{"compound": "Ce2BiO2", "space_group": "I4/mmm", "method": "HSE06", "remark": "doubtful: it relaxed to a cell whose proportions differ from the given one's by over 8%", "theoretical energy gap [eV]": 0.0}
{"compound": "BiInTe2", "space_group": "R-3m", "method": "BEEF-vdW", "volume [Å^3/atom]": 36}
{"compound": "Al2Se2S", "space_group": "Cm", "method": "MACE-MPA-0+D3(BJ) (machine-learned potential)", "lowest Γ-point phonon frequency excluding acoustic modes (imaginary reported as negative) [1/cm]": 53.43}
{"compound": "Bi2Ca2Ba", "space_group": "P-3m1", "method": "HSE06", "remark": "without LO-TO splitting", "ω_max(Γ) [1/cm]": 172}
{"compound": "ordered Ca2Pd2Zn0.5Cd0.5", "space_group": "C2/m", "method": "optB86b-vdW", "theoretical energy gap [eV]": 0.0}
{"compound": "GaNb2", "space_group": "P-62m", "method": "r2SCAN-L", "density of states N(E) averaged over approximately EF ± 0.2 eV [states/eV per atom]": 0.641}
{"compound": "ordered HgSe0.6Te0.4", "space_group": "R3m", "method": "Stillinger-Weber (force field)", "volume [Å^3/atom]": 30}
{"compound": "Tl2ZnSe4", "space_group": "P-42m", "method": "PET-OMAD-S (machine-learned potential)", "remark": "without LO-TO splitting", "ω_max(Γ) [1/cm]": 204}
{"compound": "ordered In0.25Al0.75P0.5As0.5", "space_group": "Cm", "method": "PET-OMAD-S (machine-learned potential)", "ΔEf [eV atom⁻¹]": -0.4}
{"compound": "SnZn6Nb", "space_group": "P4/mmm", "method": "PBEsol", "theoretical energy gap [eV]": 0.0}
{"compound": "RuCo2Ga", "space_group": "Fm-3m", "system": "on the lattice of FeCo2Ga", "method": "TPSS", "magnetic moment per atom [μB per atom]": 1.0}
{"compound": "Si3GeSn2", "space_group": "I-4m2", "system": "+2% biaxial strain in the (001) plane", "method": "PBEsol", "lowest Γ-point phonon frequency excluding acoustic modes (imaginary reported as negative) [1/cm]": 63.05, "lattice thermal conductivity (κxx + κyy + κzz)/3 at room temperature [W/(m·K)]": 41.13, "300 K lattice thermal conductivity (LTC) transverse to the c axis [W/(m·K)]": 46.05, "mean κ_lat of the monoisotopic crystal at room temperature [W/(m·K)]": 50.62}
{"compound": "MgCdSTe", "space_group": "P3m1", "system": "+0.5% uniaxial strain along [0001]", "method": "optPBE-vdW", "theoretical energy gap [eV]": 0.6}
{"compound": "RbCs2PF6", "space_group": "Fm-3m", "method": "HSE06", "remark": "doubtful", "effective mass of electrons [m₀]": 1.17}
{"compound": "Co3Si", "space_group": "P63/mmc", "system": "+2% biaxial strain in the (10-10) plane", "method": "r2SCAN", "lowest Γ-point phonon frequency excluding acoustic modes (imaginary reported as negative) [1/cm]": 33.97}
{"compound": "YHSe2", "space_group": "P2_1/m", "method": "LDA", "remark": "doubtful: it includes the strain energy of another functional's geometry", "ΔEf [eV atom⁻¹]": -1.2}
{"compound": "RhLiF4", "space_group": "Cmmm", "system": "+2.4% uniaxial strain along [010]", "method": "LDA", "energy relative to the unstrained structure [meV per atom]": 1.354, "uniaxial tensile stress (negative in compression) [GPa]": 1.651}
{"compound": "diarsenic triselenide", "space_group": "C2/m", "method": "rVV10", "volume [Å^3/atom]": 25, "measured": "volume 23.13 Å³/atom (diffraction)"}
{"compound": "wurtzite boron monophosphide", "method": "LDA", "theoretical energy gap [eV]": 0.8, "measured": "BP (zinc blende, F-43m): band gap 2.0 eV"}
{"compound": "In3Sc2La", "space_group": "P4/mmm", "method": "rMS-RPBEl", "density of states N(E) averaged over approximately EF ± 0.2 eV [states/eV per atom]": 0.622}
{"compound": "ordered In0.2Al0.8Sb", "space_group": "R3m", "method": "MS0", "theoretical energy gap [eV]": 1.2}
{"compound": "In6NP4As", "space_group": "R3", "system": "-1% biaxial strain in the (0001) plane", "method": "GFN1-xTB (tight binding)", "remark": "without LO-TO splitting", "ω_max(Γ) [1/cm]": 384}
{"compound": "SrHfO3", "space_group": "Cmcm", "system": "+3% biaxial strain in the (010) plane, other dimensions held", "method": "MACE-MPA-0 (machine-learned potential)", "energy relative to the unstrained structure [meV per atom]": 26.59, "mean in-plane normal stress in the tension-positive convention [GPa]": 9.576}
{"compound": "SnNb2O6", "space_group": "C2/c", "system": "-4.5% biaxial strain in the (001) plane", "method": "PBEsol", "remark": "without LO-TO splitting", "ω_max(Γ) [1/cm]": 903}